Computed values

Measurements on CdS (F-43m) find a volume of 24.81 Å³/atom (diffraction). According to PET-OMat-S (machine-learned potential), zinc-blende CdS has an atomic volume of 26.1 Å³/atom. According to vdW-DF-cx, defect chalcopyrite CdIn2Te4 (space group I-4) has a c33 of 34.56 GPa, a c44 of 17.69 GPa, a ν_VRH of 0.293, a polycrystalline longitudinal sound velocity of 2.752 km s⁻¹, a S-wave velocity of the polycrystalline material of 1.489 km s⁻¹ and a ΘD (elastic) of 151.8 K. According to rigid-ion Morse (force field), monoclinic CoZnO2 (space group Cm) has a Hill shear modulus of 36.27 GPa, a Hill Young's modulus EH of 99.75 GPa, a maximum phonon frequency at Γ (simulation cell) of 636.4 1/cm, a ν_VRH of 0.375, a polycrystalline longitudinal sound velocity of 5.743 km s⁻¹ and a S-wave velocity of the polycrystalline material of 2.567 km s⁻¹. According to revPBE, CsCl-type YRh (-0.75% uniaxial strain along [001]) has a calculated band gap of 0.00 eV. According to revPBE+D3(BJ), SnGe3O8 (space group Cmmm) (+2.4% uniaxial strain along [010], other dimensions held) has an electron effective mass m* of 0.18 mₑ. According to r²SCAN, YNbO4 (space group P-4m2) has a harmonic average of the effective mass of holes over crystal directions of 1.407 mₑ. At the GGA-PBE level, ZnInAlO4 (space group R3m) shows an atomic volume of 11.6 Å³/atom. At the GGA-PBEsol level, orthorhombic Hf2Zr2CN3 (space group Imm2) shows an atomic volume of 11.8 Å³/atom. At the GGA-PBE level, YAlSi2O7 (space group C2/m) shows an average distance from the Al site to its 6 nearest neighbors of 1.950 Å. According to r²SCAN, cubic Na3LiI4 (space group P-43m) has an atomic volume of 41.1 Å³/atom. As measured, NbN (P63/mmc) has a volume of 10.55 Å³/atom (diffraction). According to PET-OMat-S (machine-learned potential), anti-NiAs-type NbN (started as NiAs type) has an atomic volume of 11.1 Å³/atom. According to GGA-PBE, monoclinic TaTi3Si3Ge (space group Pm) has an atomic volume of 15.4 Å³/atom.